Simulation summary

| Formula | Space group | Case | Theory | Remark | Volume [Å³/atom] | lab value |
|---|---|---|---|---|---|---|
| tetragonal barium zirconium tantalum oxide (Ba2ZrTaO6) | P4/mmm, #123 | +1% uniaxial strain along [100] | DFT (PBEsol) | - | 14.1 | - |
| tetragonal Co-Ni-Al compound Co4NiAl5 | P4/m, #83 | -1.2% biaxial strain in the (001) plane | SevenNet-0 (machine-learned potential) | - | 11.6 | - |
| monoclinic Ge3Si7 | Cm, #8 | - | GFN1-xTB (tight binding) | - | 22.6 | - |
| tetragonal strontium iron hafnium oxide (SrFe2HfO6) | P4/mmm, #123 | - | DFT-LDA | - | 9.8 | - |
| orthorhombic AlB3N4 | Imm2, #44 | at 2 GPa | PBE+D3(BJ) | - | 9.7 | - |
| cubic Mn-Au compound MnAu | Pm-3m, #221 | - | DFT-LDA | not the ground state | 15.2 | - |
| monoclinic indium scandium aluminum nitride (In2ScAlN4) | Pm, #6 | - | DFT (PBEsol) | - | 13.8 | - |
| trigonal strontium calcium cadmium antimonide (SrCaCd4Sb4) | P-3m1, #164 | +1% biaxial strain in the (0001) plane | DFT (PBEsol) | - | 29.2 | - |
| alpha-GeTe | R3m | at 1.5 GPa | r2SCAN meta-GGA | - | 26.7 | GeTe (Fm-3m) at ambient pressure: volume 26.81 Å³/atom (diffraction) |
| PtNiAl4 | I422 | - | RPBE | - | 15.5 | - |
| rhombohedral Mn-Ni compound MnNi | R-3m, #166 | - | SevenNet-0 (machine-learned potential) | not the ground state | 10.9 | MnNi (P4/mmm): volume 11.89 Å³/atom (diffraction) |
| alpha′-Ag3In | Pm-3m | - | DFT (PBEsol) | - | 17.7 | volume 17.79 Å³/atom (diffraction) |
| ScGa2AlO6 | Cm | +1.5% biaxial strain in the (001) plane | DFT-LDA | - | 10.7 | - |
| rhombohedral antimony | - | +2% biaxial strain in the (0001) plane | SevenNet-0 (machine-learned potential) | - | 32.7 | unstrained Sb (R-3m): volume 29.96 Å³/atom (4 K, diffraction) |
| tetragonal Au-Pd-In compound Au2PdIn | P4/mmm, #123 | -1% biaxial strain in the (001) plane | DFT-LDA | - | 16.7 | - |
| GaAlNSb | P3m1 | - | DFT (PBE) | - | 18.2 | - |
| tetragonal Al3PAs2 | I-4m2, #119 | - | r2SCAN+rVV10 | - | 21.9 | - |
| alpha-PbO | P4/nmm | - | optB88-vdW | - | 21.5 | volume 19.63 Å³/atom (78 K, diffraction) |
| orthorhombic gallium aluminum phosphide (GaAl4P5) | Imm2, #44 | - | MACE-MPA-0+D3(BJ) (machine-learned potential) | - | 20.2 | - |
| periclase (magnesium oxide) | - | +4.5% biaxial strain in the (111) plane | LAK | - | 10.0 | unstrained MgO (Fm-3m): volume 9.34 Å³/atom (300 K, diffraction) |
| tetragonal hafnium tungsten selenide (HfWSe5) | I4mm, #107 | - | DFT (PBE) | - | 40.7 | - |
| orthorhombic yttrium scandium indium nitride (YScInN3) | Imm2, #44 | - | SevenNet-0 (machine-learned potential) | - | 13.2 | - |
| tetragonal nickel (Ni) | I4/mmm, #139 | at 4 GPa | MACE-MPA-0 (machine-learned potential) | - | 10.7 | Ni (Fm-3m) at ambient pressure: volume 10.94 Å³/atom (diffraction) |
| AlB2 | P6/mmm | +0.75% biaxial strain in the (10-10) plane | DFT (PBEsol) | - | 8.6 | - |
| monoclinic NiCoGeSi | Pm, #6 | +1% uniaxial strain along [001] | DFT (PBE) | - | 12.8 | - |
| orthorhombic potassium manganese hafnium fluoride (KMnHfF7) | Cmcm, #63 | - | PBE+U | - | 15.3 | - |
| tetragonal rubidium cesium scandium fluoride (Rb2CsScF6) | I4/m, #87 | +1.2% biaxial strain in the (110) plane | DFT-LDA | - | 18.8 | - |
| monoclinic SnSi3CGe3 | Cm, #8 | +1.2% uniaxial strain along [001] | PET-MAD-S 1.6 (machine-learned potential) | - | 19.8 | - |
| PbBaZr2O6 | P4/mmm | - | r2SCAN meta-GGA | - | 14.6 | - |
| rhombohedral potassium copper arsenide (KCu4As2) | R-3m, #166 | +3% biaxial strain in the (0001) plane | DFT (PBE) | - | 19.3 | - |
| HfZrGe2O8 | I-4 | - | MACE-MPA-0 (machine-learned potential) | - | 10.7 | - |
| δ-tungsten mononitride | P-6m2, #187 | - | DFT (PBE) | - | 10.4 | volume 10.23 Å³/atom (diffraction) |